Calculated properties

Zr4AlSiC2 (space group P-6m2)
functional: SevenNet-l3i5 (machine-learned potential)
GH: 70.66 GPa
polycrystalline Young's modulus (Hill): 180.1 GPa
C11: 226.4 GPa
C12: 90.58 GPa
C13: 91.87 GPa
C33: 197.3 GPa

TiW3CN3 (space group P3m1)
functional: MACE-MPA-0 (machine-learned potential)
GH: 99.57 GPa
polycrystalline Young's modulus (Hill): 273.7 GPa
C11: 459.8 GPa
C12: 283.3 GPa
C13: 319.6 GPa
C33: 531.8 GPa

Ta2Nb3Ag (space group Cmmm)
functional: MACE-MPA-0 (machine-learned potential)
GH: 32.98 GPa
polycrystalline Young's modulus (Hill): 92.28 GPa
Poisson's ratio (Voigt–Reuss–Hill average): 0.399
polycrystalline longitudinal sound velocity: 4.137 km s⁻¹
polycrystalline shear wave velocity: 1.696 km s⁻¹
θD from elastic constants: 217.8 K

MgB2Se4 (space group I4/m)
functional: SevenNet-l3i5 (machine-learned potential)
GH: 18.42 GPa
polycrystalline Young's modulus (Hill): 42.29 GPa
C11: 32.57 GPa
C12: 9.81 GPa
C13: 3.07 GPa
C33: 98.46 GPa

Sc2NbB6 (space group P6/mmm)
functional: PET-OMAD-S (machine-learned potential)
GH: 202.4 GPa
polycrystalline Young's modulus (Hill): 455.1 GPa
C11: 515.5 GPa
C12: 34.51 GPa
C13: 98.65 GPa
C33: 336.8 GPa

Sr2LuInTe4 (space group P2/m), keeping the Sr2LaInTe4 lattice
functional: DFT-r2SCAN
GH: 19.23 GPa
polycrystalline Young's modulus (Hill): 46.77 GPa
Poisson's ratio (Voigt–Reuss–Hill average): 0.216
polycrystalline longitudinal sound velocity: 3.126 km s⁻¹
polycrystalline shear wave velocity: 1.881 km s⁻¹

BaCuGa2 (space group Cmcm)
functional: PET-OMAD-S (machine-learned potential)
GH: 22.90 GPa
polycrystalline Young's modulus (Hill): 59.44 GPa
Poisson's ratio (Voigt–Reuss–Hill average): 0.297
polycrystalline longitudinal sound velocity: 3.522 km s⁻¹
polycrystalline shear wave velocity: 1.891 km s⁻¹
θD from elastic constants: 224.2 K

Mn2Pt3Ni3 (space group P1)
functional: PET-OMat-S (machine-learned potential)
remark: doubtful
GH: 61.67 GPa
polycrystalline Young's modulus (Hill): 164.2 GPa
Poisson's ratio (Voigt–Reuss–Hill average): 0.332
polycrystalline longitudinal sound velocity: 4.268 km s⁻¹
polycrystalline shear wave velocity: 2.142 km s⁻¹
θD from elastic constants: 300.7 K

MoCr4In (space group F-43m)
functional: PET-OMat-S (machine-learned potential)
GH: 90.28 GPa
polycrystalline Young's modulus (Hill): 236.2 GPa
C11: 312.0 GPa
C12: 151.3 GPa
C44: 97.62 GPa
Poisson's ratio (Voigt–Reuss–Hill average): 0.308

ordered Cd0.6Hg0.4S0.8Te0.2 (space group Imm2)
functional: PET-OMat-S (machine-learned potential)
GH: 14.65 GPa
polycrystalline Young's modulus (Hill): 39.86 GPa
Poisson's ratio (Voigt–Reuss–Hill average): 0.360
polycrystalline longitudinal sound velocity: 3.390 km s⁻¹
polycrystalline shear wave velocity: 1.586 km s⁻¹
θD from elastic constants: 174.3 K

Ir5Ni (space group Amm2)
functional: MACE-MPA-0 (machine-learned potential)
GH: 135.4 GPa
polycrystalline Young's modulus (Hill): 358.9 GPa
Poisson's ratio (Voigt–Reuss–Hill average): 0.326
polycrystalline longitudinal sound velocity: 5.086 km s⁻¹
polycrystalline shear wave velocity: 2.587 km s⁻¹
θD from elastic constants: 358.5 K

Lu2ScAuO6 (space group P-1)
functional: SevenNet-0 (machine-learned potential)
GH: 66.45 GPa
polycrystalline Young's modulus (Hill): 173.8 GPa
Poisson's ratio (Voigt–Reuss–Hill average): 0.308
polycrystalline longitudinal sound velocity: 5.133 km s⁻¹
polycrystalline shear wave velocity: 2.705 km s⁻¹
θD from elastic constants: 387.2 K

ZrNiGe (space group P4/nmm)
functional: MACE-MPA-0 (machine-learned potential)
GH: 75.20 GPa
polycrystalline Young's modulus (Hill): 192.7 GPa
C11: 223.6 GPa
C12: 98.09 GPa
C13: 116.2 GPa
C33: 213.6 GPa

SnSi6CGe6 (space group Cm)
functional: PET-OMAD-S (machine-learned potential)
GH: 44.42 GPa
polycrystalline Young's modulus (Hill): 112.3 GPa
Poisson's ratio (Voigt–Reuss–Hill average): 0.264
empirically estimated Vickers hardness: 6.708 GPa
polycrystalline longitudinal sound velocity: 5.628 km s⁻¹
polycrystalline shear wave velocity: 3.188 km s⁻¹

Ru6SiSb (space group P4/mmm)
functional: MACE-MPA-0 (machine-learned potential)
GH: 58.83 GPa
polycrystalline Young's modulus (Hill): 163.1 GPa
C11: 297.4 GPa
C12: 204.9 GPa
C13: 221.5 GPa
C33: 264.4 GPa

BaZrO3 (space group Pm-3m), keeping the BaNpO3 lattice
functional: DFT-PBEsol
GH: 69.30 GPa
polycrystalline Young's modulus (Hill): 164.2 GPa
C11: 173.0 GPa
C12: 43.60 GPa
C44: 72.53 GPa
expt.: unstrained BaZrO3 (Pm-3m): Young's modulus 243 GPa; unstrained BaZrO3 (cubic perovskite, Pm-3m): shear modulus 103 GPa